DFT results

Rb2HfO3 (Pnma) was studied in r2SCAN, where its ρ equals 5.69 g/cc, its decomposition energy ΔE_d (compound minus competing phases) equals -50 meV/atom and its E_coh equals 5.43 eV/atom.
The (011) surface of CsCdAsO4 (P21/m) was studied in r2SCAN, where its γ_surf equals 0.3 J/m².
CaZnO2 (Pmc21) was studied in HSE06, where its electronic dielectric constant equals 3.30, its lowest Γ-point optical vibrational wavenumber equals 90 cm⁻¹ and its wavenumber of the highest vibrational mode at the Brillouin zone center with TO–LO splitting equals 605 cm⁻¹.
BaZnCl4 (Pbcn) was studied in r2SCAN+rVV10, where its incompressibility equals 29 GPa.
Within r2SCAN, the (10-11) surface of MgGa10O16 (R3m) (remark: may be polar) is found to have a γ_surf of 1.4 J/m².
Within r2SCAN, from the elastic constants, Ca3AlN3 (P21/c) is found to have a polycrystalline longitudinal sound velocity of 7.50 km/s, a polycrystalline transverse sound velocity of 4.16 km/s and a Θ_D (elastic) of 562 K.
Within r2SCAN, Ba2MgSi2O7 (P-421m) is found to have an elastic shear modulus of 44 GPa and a Young's modulus of 113 GPa.
Within r2SCAN, Th6Cd23 (Fm-3m) is found to have a proportion of the positive part of the thermal expansion coefficient α at 300 K cancelled by phonons with Grüneisen parameter γ < 0, from the r2SCAN functional of 0.00 %, an orientationally averaged coefficient of linear thermal expansion α_L at 300 K from fully quasiharmonic r²SCAN calculations of 20.7 ppm/K and a r2SCAN-estimated thermal pressure coefficient αK_T at high temperature of 3.77 MPa/K.
Within r2SCAN, without spin-orbit coupling, at 300 K, irarsite (IrAsS) (P213) is found to have a conduction-band density of states effective mass of 0.65 mₑ and a hole DOS mass of 3.29 mₑ.
Sr3CuMnO6 (C2/c) was studied in Boltzmann equation in r2SCAN+U (remark: without scattering by spins), where its ratio of maximum to minimum directional lattice thermal conductivity at 300 K from the Boltzmann transport equation with r2SCAN+U equals 1.62, its smallest principal value of the lattice thermal conductivity tensor at 300 K from the Boltzmann transport equation with r²SCAN+U equals 3.91 W/m·K, its average lattice thermal conductivity at 300 K from the Boltzmann transport equation with r2SCAN+U equals 5.08 W/m·K and its average κ_lat (r2SCAN+U, 300 K, grain size 50 nm) equals 2.9 W/m·K.
Within HSE06, Na3ScBr6 (P21/c) is found to have a V/N of 29 Å^3/atom. Experiment gives Na3ScBr6 (P-31c) a volume of 29.78 Å³/atom (diffraction).
Within PBEsol, TiSn2 (Fddd) is found to have a ρ_ph(300 K) along the most conductive axis of 44.06 μΩ·cm, an electrical resistivity anisotropy ratio (max/min) of 2.04, a ρ_ph(77 K) from Ziman's resistivity formula of 9.82 μΩ·cm, a temperature coefficient of the phonon-limited resistivity at 300 K of 0.356 % per K, a Drude relaxation time at 300 K of 7.3 fs and an unscreened plasma energy ħω_p calculated with the PBEsol functional of 3.55 eV.